First-principles data

Within PET-OMat-S (machine-learned potential), ZrTi₂Ru (space group P4/mmm, tetragonal) is found to have a formation energy of -0.34 eV per atom.
Within MS1, Tl₂NiBr₅ (space group I4mm, tetragonal) is found to have a magnetic moment of 0.12 μB per atom.
Within HSE06 hybrid DFT, NbRuSi (space group I4mm, tetragonal) is found to have a density of states within about 0.2 eV of the Fermi level of 0.459 states/eV per atom and a mean Fermi velocity of 4.986 10⁵ m/s.
KLaGeF6 (space group P3) was studied in DFT-LDA, where its hole mass (harmonic mean over directions) equals 2.713 m_e.
Within WC, KAg₂PS₄ (space group I4̄2m, tetragonal) is found to have a volume of 22.0 Å³ per atom. In experiments on KAg2PS4 (I-42m), the volume is 22.56 Å³/atom (diffraction).
Within BEEF-vdW, ruthenium tetroxide (space group C2/c, monoclinic) (P = 1.5 GPa) is found to have a lowest optical phonon at the zone centre (negative if imaginary) of 46.85 cm⁻¹.
Na₃InI₅Cl (space group P1, triclinic) was studied in HSE06 hybrid DFT (remark: doubtful: it includes the strain energy of another functional's geometry), where its energy of mixing from Na3InCl6 and Na3InI6 in the R-3 structure equals 7.574 meV/atom.
Ta2Ti2CN3 (space group P3m1) was studied in r2SCAN meta-GGA, where its density equals 10.10 g/cm³, its mean distance to the nearest neighbour equals 2.181 Å, its lattice constant a equals 2.949 Å, its lattice constant c equals 11.17 Å and its mean distance from the Ti site to its 6 nearest neighbours equals 2.189 Å.
Within HSE06 hybrid DFT, KTaO3 (space group Pm-3m) (-1.5% biaxial strain in the (110) plane) is found to have a calculated smallest direct gap of 4.095 eV. When unstrained KTaO3 (Pm-3m) is measured, the smallest direct gap is 4.35 eV (single crystal, spectroscopic ellipsometry).
HfTi₂Pt₄Sb₄ (space group I4̄2m, tetragonal) was studied in HSE06 hybrid DFT, where its calculated smallest direct gap equals 1.869 eV.
InGaAs₂ (space group Pmc2₁, orthorhombic) was studied in MS1, where its calculated smallest direct gap equals 0.151 eV. Experimentally, Ga0.5In0.5As (alloy, F-43m) has a band gap of 0.72 eV (polycrystal, 300 K, direct, n = 5e16 to 2.5e18 cm-3, photoconductivity).
Within r2SCAN meta-GGA, InGa2Al2Sb5 (space group Cm) (remark: without LO-TO splitting) is found to have a highest zone-center phonon of 316 cm⁻¹.
Within r2SCAN meta-GGA, scandium tantalate (space group C2/c, monoclinic) (fixed YTaO₄ cell) (remark: without LO-TO splitting) is found to have a highest zone-center phonon of 755 cm⁻¹.
RuRh₂In (space group Fm3̄m, cubic) was studied in HSE06 hybrid DFT, where its density of states within about 0.2 eV of the Fermi level equals 0.363 states/eV per atom, its spin polarisation near the Fermi level equals -24.97 % and its largest spin moment on one atom equals 2.768 μB.
Within GGA-PBEsol, Ag₂ZnHfTe₄ (space group I4̄2m, tetragonal) is found to have a volume of 30.9 Å³ per atom.
Within PET-OMat-S (machine-learned potential), Ni₂GeSi (space group Pmn2₁, orthorhombic) is found to have a shear modulus (Hill average) of 57.02 GPa, a Young's modulus (Hill average) of 151.7 GPa, a Poisson's ratio (Hill average) of 0.330, a longitudinal speed of sound in a polycrystal of 5.649 km/s, a transverse speed of sound in a polycrystal of 2.846 km/s and an elastic Debye temperature of 405.5 K.